Simulation summary

Calculations on cubic Laves phase Pt2Na with r²SCAN yield a ħω_p (r²SCAN) of 5.55 eV, a ρ(300 K) for 8 nm × 8 nm wire from r2SCAN of 29.8 μΩ-cm, a phonon-limited resistivity at 77 K from the Ziman formula (r2SCAN) of 2.15 μΩ-cm, a phonon-limited temperature coefficient of resistivity α (r2SCAN, 300 K) of 0.35 % per K, an electron mean free time in the Drude model at room temperature of 14.3 fs and a resistivity ratio of the least conductive to the most conductive direction at the r2SCAN level of 1. Calculations on As2Te2Se (R-3m, No. 166) with a fit to the RPA's screening (on r2SCAN's bands) yield a range-separation parameter of the model dielectric function of 1.21 Å⁻¹. With r²SCAN, we obtain for trigonal potassium hexafluorogermanate a magnetic moment per atom of 0.00 μB/atom. With r²SCAN, we obtain for BeRh6CaSi3 (P-6m2, No. 187) a ρ_calc of 8.09 g/cm³, a cohesive energy of 5.56 eV atom⁻¹ and a density of states at the Fermi energy of 0.492 per eV per atom. With r2SCAN+rVV10, we obtain for TiAg2OF4 (Pnma, No. 62) a ρ_calc of 5.71 g/cm³, an E_hull (compound itself excluded from the hull) of 4 meV/atom and a cohesive energy of 4.60 eV atom⁻¹. With r2SCAN, of the electrons alone, at long wavelengths, we obtain for CaNaBO3 (P6_3/m, No. 176) a refractive index n of 1.626 and a birefringence of 0.033. With PBEsol, we obtain for Tl2HgPt3 (P6/mmm, No. 191) an electron-phonon resistivity at room temperature along the direction of highest conductivity of 9.03 μΩ-cm, a ratio of the largest to the smallest principal resistivity of 2.75, a phonon-limited electrical resistivity at 77 K from the Ziman formula of 3.45 μΩ-cm, a temperature coefficient of the phonon-limited resistivity at room temperature of 0.34 % per K, an electron mean free time in the Drude model at room temperature of 11.5 fs and a Drude plasma frequency ωp from PBEsol of 5.22 eV. With HSE06, we obtain for ReO3-type uranium trioxide a calculated electronic band gap of 3.24 eV. When it is measured, the band gap is 2.17 eV (experimental value quoted from Idriss). Calculations on ZrF4 (P21/c) with r²SCAN yield a ρ_calc of 4.62 g/cm³, an E_hull (compound itself excluded from the hull) of -1166 meV/atom and a cohesive energy of 5.89 eV atom⁻¹. In the lab, ZrF4 (C2/c) shows a density of 4.5 g/cm³ and a cohesive energy of 5.85 eV per atom (heats of formation). With r²SCAN, we obtain for AuInSiTe4 (I-4) a magnetic moment per atom of 0.00 μB/atom. Calculations on lithium metaphosphate (LiPO3) (Cc, No. 9) with r2SCAN+rVV10 yield a bulk modulus of 41 GPa, a shear modulus G of 21 GPa and an E of 53 GPa. In experiments on LiPO3 (amorphous), the bulk modulus is 35.1 GPa (293 K) and the Young's modulus is 46.3 GPa (293 K). With r2SCAN+rVV10, we obtain for Tl3MoH5TeO9 (P1) a magnetic moment per atom of 0.00 μB/atom.